Simulation summary

At the GGA-PBEsol level, a neutral chlorine vacancy (V_Cl) (site 2 of 3) in Br1 Cl5 Li6 (space group P2/m, monoclinic) (24-atom cell) shows a net magnetic moment of the simulation cell (spin only) of 1 Bohr magnetons and a highest spin magnetic moment among all atomic sites of 0.017 Bohr magnetons. According to PET-OMat-S (machine-learned potential), the As1 Ga2 N1 (100) surface (space group Pmn21, orthorhombic) (5.4 Å film) has a surface energy γ of 0.62 J/m2. At the GGA-PBEsol level, an arsenic dopant on a carbon site (As_C) in C1 Si3 (space group P-4m2, tetragonal) (25% As) shows an electronic density of states near the Fermi level (within about 0.4 eV) of 0.156 states/eV per atom. At the GGA-PBE level, Ga1 In2 O6 Sc1 (space group R3, rhombohedral) shows a crystal density of 6.062 g/cm^3, a nearest-neighbor distance averaged over all atoms of 2.048 Å, a cell parameter a of 5.391 Å, a unit-cell edge length c of 14.38 Å, a Sc–neighbour distance averaged over the 6 closest atoms of 2.148 Å and a Ga–neighbour distance averaged over the 6 closest atoms of 2.052 Å. At the HSE06@PBE level, neutral selenium on the tellurium site (Se_Te) (site 1 of 3) in ordered WSe1.25Te0.75 (space group P1, triclinic) (24-atom cell) shows a computed widest band gap in the vicinity of the Fermi level of 1.314 eV and a computed gap between the highest occupied and lowest unoccupied levels of 1.314 eV. According to GGA-PBE, a phosphorus dopant on a selenium site (P_Se) (site 2 of 4) in Mo1 Se4 Ta1 (space group P-3m1, trigonal) (1 in 24) has an electronic density of states near the Fermi level (within about 0.4 eV) of 0.348 states/eV per atom. According to LAK, an atomically thin sheet of S4 Se2 W3 (space group Cm, monoclinic) (1 layer) has a harmonic mean of the directional hole effective masses of 0.439 m_0. At the GGA-PBE level, a neutral oxygen vacancy (V_O) (10-fold site) in Nb1 O4 Zr1 (space group P-4m2, tetragonal) (24-atom cell) (remark: doubtful) shows an electronic density of states near the Fermi level (within about 0.4 eV) of 0.423 states/eV per atom. At the GGA-PBE level, a sheet of InSb3Te6 (space group Cm) (2 layers) (remark: doubtful) shows an EA of 4.51 eV. At the GGA-PBE level, the (111) facet of diiridium phosphide (Ir2P) (space group Fm-3m, cubic) (16.1 Å film) shows a surface energy γ of 1.84 J/m2. At the PBE+rVV10L level, an iron dopant on a cobalt site (Fe_Co) (site 1 of 4) in ordered Ta0.25Nb0.75Co2 (space group R3m, rhombohedral) (12.5% Fe) shows an electronic density of states near the Fermi level (within about 0.4 eV) of 1.463 states/eV per atom, a degree of spin polarisation around EF of -5.93 %, a net magnetic moment of the simulation cell (spin only) of 2.206 Bohr magnetons and a highest spin magnetic moment among all atomic sites of 1.228 Bohr magnetons. At the LCBOP (force field) level, a neutral C vacancy (site 2 of 2) in graphite (C) (space group P63/mmc) (36-atom cell, from the pure elements) (remark: doubtful: it includes the strain energy of another functional's geometry) shows an energy of formation of 7.93 eV. According to r²SCAN, the Al2 Ir1 Rh1 (110) surface (space group P4/mmm, tetragonal) (10.5 Å film) has a vacuum work function of 5.05 eV. According to PET-OMat-S (machine-learned potential), the As1 Ca1 Fe2 P1 (100) surface (space group I4mm, tetragonal) (5.8 Å film) has a surface energy γ of 1.44 J/m2. According to HSE, a (100)-oriented film of Ge1 N4 Si1 Sn1 (about 14 Å thick (on the ordered crystal's own axes)) has an ionization potential of 4.94 eV. At the LAK level, a chlorine dopant on an oxygen site (Cl_O) (4-fold site) in Hf1 O8 Ti1 Zr2 (space group Fmm2, orthorhombic) (1 in 16) (remark: doubtful: it includes the strain energy of another functional's geometry) shows a substitution energy of 3.99 eV. According to r2SCAN+D4, LuAl3 (space group P63/mmc) has an electronic density of states near the Fermi level (within about 0.2 eV) of 0.389 states/eV per atom. According to GGA-PBE, the O4 Ta1 Ti1 (110) surface (space group I41md, tetragonal) (9.5 Å film) has a nearest-neighbor distance averaged over all atoms of 1.936 Å, a slab thickness between the outermost nuclei of 9.168 Å and a shortest nearest-neighbor distance of 1.874 Å. According to LDA, an atomically thin sheet of I6 Na2 Re1 (space group R-3, rhombohedral) (1 layer) has an ionization potential of 6.14 eV. At the GGA-PBEsol level, Ga substituting for Cd in CdHg2ZnTe4 (space group I-4) (1 in 4) shows a cell parameter a of 6.402 Å, a unit-cell edge length c of 12.73 Å, a mean dopant–neighbour distance over the 4 closest atoms of 2.714 Å and a per-atom volume change ΔV/V0 of -0.037 %. According to GGA-PBE, the (11-20) surface of GaBAs2 (space group R3m) (14.9 Å film) has a nearest-neighbor distance averaged over all atoms of 2.177 Å, a slab thickness between the outermost nuclei of 14.15 Å and a shortest nearest-neighbor distance of 2.059 Å. At the optB88-vdW level, the Pd1 Si2 Ti1 (010) surface (space group Pmc21, orthorhombic) (9.5 Å film) (remark: doubtful: it includes the strain energy of another functional's geometry) shows a surface energy γ of 1.54 J/m2. At the GGA-PBE level, the ordered Zr0.5Ti0.5O2 (001) surface (space group P21, monoclinic) (5.1 Å film) shows a surface energy γ of 2.04 J/m2. According to SevenNet-l3i5 (machine-learned potential), Bi2 Cu1 (space group I4/mcm, tetragonal) has an enthalpy of formation of 0.15 eV/atom. At the GGA-PBE level, clinobisvanite (BVO) shows a crystal density of 7.041 g/cm^3, a nearest-neighbor distance averaged over all atoms of 1.910 Å, a cell parameter a of 11.70 Å, a lattice constant b of 4.842 Å, a unit-cell edge length c of 5.479 Å and a β (conventional cell) of 100.1 deg. Experiment gives it a density of 6.95 g/cm³ (clinobisvanite, from X-ray cell) and a = 5.194, b = 5.09, c = 11.697 Å (monoclinic clinobisvanite, I2/b setting, on the paper's own axes). According to GGA-PBE, the As1 B2 N1 (010) surface (space group Cm, monoclinic) (8.4 Å film) has an EA of 4.25 eV. At the HSE03 level, a sheet of ZnGeCl6 shows an EA of 4.93 eV. At the PBE+D3(BJ) level, antimony tribromide (SbBr3) (space group C2/m, monoclinic) shows a B0 of 12 GPa. According to LDA, ordered Sc0.5In0.5N (space group Pmmn, orthorhombic) has a cell parameter a of 3.215 Å, a lattice constant b of 4.523 Å, a unit-cell edge length c of 6.341 Å, a crystal density of 6.763 g/cm^3, a nearest-neighbor distance averaged over all atoms of 2.218 Å and an In–neighbour distance averaged over the 6 closest atoms of 2.289 Å. At the HSE06@PBE level, the B1 Cs1 Se3 (001) surface (space group P21/c, monoclinic) (6.1 Å film) shows a computed band gap of 2.53 eV. At the GGA-PBEsol level, a neutral germanium vacancy (V_Ge) (next to 1 Ge and 3 Si) in ordered Si0.5Ge0.5 (space group P3m1, trigonal) (32-atom cell, Ge-rich) shows an energy of formation of 2.87 eV. At the r²SCAN level, the Nb1 O6 Ta2 (10-10) surface (space group P-3m1, trigonal) (9.4 Å film) shows a surface energy γ of 0.69 J/m2.